First-principles data

Crystal & Space group & System & expt. & Theory & Remark & Result \\
\hline
wurtzite indium(III) nitride & - & under 1.5 GPa pressure & InN (F-43m): highest zone-centre phonon 457 cm⁻¹ (film, Raman scattering) & PET-MAD-S 1.6 (machine-learned potential) & without LO-TO splitting & highest zone-center phonon 579 cm-1 \\
HfFe$_2$PbO$_6$ & R3 & - & - & DFT-PBEsol & - & largest spin moment on one atom 3.674 μB \\
Cd5S3Se2 & R3m & at 2 GPa & - & mBJ & - & theoretical smallest direct gap 2.169 eV \\
CrPd3Co2O6 & C2/m & -1.5% biaxial strain in the (001) plane & - & DFT-PBEsol & - & magnetic moment 0.25 μB/atom \\
MoTaS$_2$Se$_2$ & P3m1 & - & - & PBE+D3(BJ) & - & lattice constant a 3.290 Å; lattice constant c 12.35 Å; density 7.159 g/cm³; mean distance to the nearest neighbour 2.476 Å \\
Pd$_5$CoFe$_2$ & P4/mmm & - & - & SCAN & - & magnetic moment 1.29 μB/atom \\
cubic perovskite potassium calcium trichloride & - & - & - & DFT-PBE & - & electron effective mass 0.46 m_e \\
Ta$_2$O$_5$ (tantalum(V) oxide) & Cmmm & (001) in-plane biaxial strain of +1.5% & - & PET-MAD-S 1.6 (machine-learned potential) & - & lowest optical phonon at the zone centre (negative if imaginary) -83.10 cm⁻¹ \\